DFT results

| compound | space group | system | theory | remark | result | measured |
|---|---|---|---|---|---|---|
| cubic ScRu3C (scandium ruthenium carbide) | Pm-3m | - | DFT (PBE) | - | calculated energy band gap 0.00 eV | - |
| C | - | two-dimensional crystal, two layers, parallel, C over a hollow | DFT-LDA | - | bilayer binding energy 0.147 J m⁻² | - |
| monoclinic ordered Hf0.25Zr0.25Ti0.5N | Cm | 1 + 1 superlattice | r2SCAN meta-GGA | - | mean separation ⟨d⟩ between hafnium and its 6 closest neighbors 2.203 Å; mean separation ⟨d⟩ between zirconium and its 6 closest neighbors 2.246 Å | - |
| trigonal ordered In0.5Ga0.5P0.5Sb0.25As0.25 | P3m1 | 2 + 2 superlattice | LDA+SOC | - | calculated energy band gap 0.00 eV | - |
| WSTe | - | sheet, two layers, turned 180°, S over W | HSE06@PBE | doubtful: the smearing may have much effect on the result | IP 3.37 eV | - |
| tetragonal HfSiO4 | I41md | - | MACE-MPA-0 (machine-learned potential) | - | volume per atom 10.3 Å³ per atom | HfSiO4 (I41/amd): volume = 10.73 Å³/atom (diffraction) |
| CdCl2 | - | sheet, two layers, turned 180°, Cl over Cl | PBEsol+D3 | - | IP 8.04 eV | - |
| In2AlNSb2 | I-4m2 | - | DFT-LDA | doubtful: the average over energy may be far from the value at the Fermi level itself, and can even change the other way | density of states N(E) averaged over approximately EF ± 0.4 eV 0.260 states/eV per atom | - |
| cubic perovskite LaScO3 | Pm-3m | - | mBJ | - | harmonic mean of the directional hole effective masses 0.858 m0 | - |
| trigonal ScInO3 (scandium indium oxide) | P3m1 | 3 + 3 superlattice | DFT (PBEsol) | - | calculated energy band gap 1.44 eV | - |
| A-type Sc2O3 | - | - | DFT (PBE) | - | harmonic mean of the directional hole effective masses 0.822 m0 | - |
| Sb2SeTe2 | - | sheet, two layers, turned 180°, Te over Se | DFT-LDA | doubtful | IP 5.37 eV | - |
| In | I4/mmm | - | DFT (PBE) | - | density of states N(E) averaged over approximately EF ± 0.4 eV 0.476 states/eV per atom; direction-averaged ωp 10.02 eV; Drude ħω_p (ab-plane component) 10.11 eV; Drude ħω_p (c-axis component) 9.839 eV; (ρλ)_avg over directions 7.548 10⁻¹⁶ Ω m²; bulk resistivity × MFP, basal plane 7.380 10⁻¹⁶ Ω m² | plasma energy = 10.9 eV (unrestricted Drude plus two-Lorentz fit) |
| orthorhombic K2La2BiSb (potassium lanthanum bismuth antimonide) | Pmm2 | 2 + 2 superlattice | DFT (PBE) | - | volume per atom 37.9 Å³ per atom | - |
| GeBiSbTe4 | - | sheet, two layers, turned 180°, Te over a deeper Te | DFT-LDA | doubtful | E_vac − EF 5.42 eV | - |
| Cu2InGaO4 | P-6m2 | 2 + 2 superlattice | DFT-LDA | - | enthalpy of formation -1.36 eV/atom | - |
| orthorhombic ZnGeAsP | I212121 | 1 + 1 superlattice | DFT (PBEsol) | - | volume per atom 21.0 Å³ per atom | - |
| rhombohedral LaYAl2O6 (lanthanum yttrium aluminum oxide) | R32 | 1 + 1 superlattice | SevenNet-0 (machine-learned potential) | - | highest Gamma-point phonon wavenumber of the calculated cell 728.3 cm^-1 | - |
| WGe2 | I4/mmm | - | DFT (PBE) | - | density of states N(E) averaged over approximately EF ± 0.4 eV 0.288 states/eV per atom; isotropic shear modulus μ (Hill approximation) 132.7 GPa; E_VRH 316.8 GPa; elastic modulus C11 311.4 GPa; elastic modulus C12 117.8 GPa; elastic modulus C13 85.27 GPa | - |
| monoclinic ordered Mg0.25Zn0.25Cd0.5Se | Pm | 1 + 1 superlattice | MACE-MPA-0+D3(BJ) (machine-learned potential) | - | enthalpy of formation -0.76 eV/atom | - |
| SrPd2Ge2 | I4/mmm | - | LAK | doubtful: it includes the strain energy of another functional's geometry | enthalpy of formation -0.62 eV/atom | - |
| Cd2Sn2SSe2Te | Pmm2 | 4 + 4 superlattice | r2SCAN meta-GGA | - | enthalpy of formation -0.46 eV/atom | - |
| ordered In0.5Ga0.5S | - | two-dimensional crystal, two layers, turned 180°, S over S | HSE06@PBE | - | calculated Eg^dir 2.426 eV | - |
| orthorhombic Li2VSe2 (lithium vanadium selenide) | Fmm2 | - | DFT (PBEsol) | - | volume per atom 20.0 Å³ per atom | - |
| Bi3N4 | - | sheet | PBE+D3(BJ) | - | enthalpy of formation 1.04 eV/atom | - |
| face-centered cubic Pt | - | - | r2SCAN meta-GGA | - | direction-averaged ωp 8.813 eV; (ρλ)_avg over directions 3.609 10⁻¹⁶ Ω m² | plasma energy = 5.15 eV (Drude fit by eye to infrared optical constants) |
| 2H-WSe2 | P63/mmc | - | GLLB-SC | - | harmonic mean of the directional hole effective masses 0.862 m0 | WSe2 (1H monolayer, P63/mmc): hole mass = 0.4 m_e (monolayer, doped, scanning SET compressibility) |
| orthorhombic ordered PdSn0.5Ge0.5 | Pmn21 | - | r2SCAN meta-GGA | - | volume per atom 17.8 Å³ per atom | - |
| AgIr | P4/mmm | 3 + 3 superlattice | DFT (PBE) | - | density of states N(E) averaged over approximately EF ± 0.4 eV 0.657 states/eV per atom; direction-averaged ωp 5.772 eV; Drude ħω_p (ab-plane component) 6.201 eV; Drude ħω_p (c-axis component) 4.803 eV; (ρλ)_avg over directions 9.249 10⁻¹⁶ Ω m²; bulk resistivity × MFP, basal plane 7.808 10⁻¹⁶ Ω m² | - |
| cubic Cs2Se (cesium selenide) | Fm-3m | - | DFT (PBEsol) | - | enthalpy of formation -1.10 eV/atom | - |
| hcp Cd | P63/mmc | - | PET-MAD-S 1.6 (machine-learned potential) | - | volume per atom 22.3 Å³ per atom | volume = 21.59 Å³/atom (diffraction) |
| tetragonal Mg2CdAsP | P-4m2 | 2 + 2 superlattice | DFT (PBEsol) | - | volume per atom 20.3 Å³ per atom | - |